DFT results

At the PET-MAD-S 1.6 (machine-learned potential) level, 19H-silicon carbide shows an average volume per atom of 10.4 Å³/atom. Experimentally, SiC (P3m1) has a volume of 10.34 Å³/atom (diffraction).
At the r2SCAN level, K6Na8Mn2O9 (P-3, #147) shows a highest spin magnetic moment among all atomic sites of 4.390 μB.
At the r2SCAN level, AlGa3P4 (P-43m) (+2.4% biaxial strain in the (001) plane) shows a me* of 0.31 m₀.
At the PBEsol level, EuCdZnP2 (P3m1) (+1.5% biaxial strain in the (11-20) plane) shows an a-axis lattice constant of 4.195 Å, a lattice constant c of 6.955 Å, a ρ of 6.214 g/cm3, a mean NN distance of 2.605 Å, a d_min(Zn–first shell) of 2.490 Å and a longest Zn–neighbour distance in the first coordination sphere of 2.774 Å.
According to PBEsol, MgInSe2I (P2/m, #10) has a softest optical mode frequency at q = 0 (negative if unstable) of 31.50 cm^-1.
According to HSE06, In2GaAlN4 (P3m1, #156) has a calculated Eg (direct) of 1.445 eV.
According to revPBE, NiFe (Pm-3m, #221) (pressurized to 2.5 GPa) has an average volume per atom of 11.7 Å³/atom. As measured, NiFe (P4/mmm) at ambient pressure has a volume of 11.49 Å³/atom (diffraction).
At the PBE level, Al2NP (R3m, #160) ((0001)-plane biaxial strain: +0.75%) shows a strain component in the direction normal to (0001) of -0.312 %.
According to PBE, Ni3Cu3Sn2 (Pm, #6) (pressurized to 6 GPa) has an average volume per atom of 13.2 Å³/atom.
According to PBE+D4, InSbNP (P3m1, #156) ((0001)-plane biaxial strain: -1%) has a calculated Eg (direct) of 0.417 eV.
According to HSE06@PBE, HfSn3Se8 (P-3m1, #164) (-3.6% biaxial (0001) strain at constant perpendicular cell length) (remark: doubtful: the step to a band edge, which was taken from another method's bands, may not hold here) has a calculated bandgap energy of 0.51 eV.
According to PBE, NbZr3N4 (Cmmm) (+6.75% shear strain between [001] and [100]) has a mean NN distance of 2.196 Å, a d_min(Zr–first shell) of 2.199 Å and a longest Zr–neighbour distance in the first coordination sphere of 2.358 Å.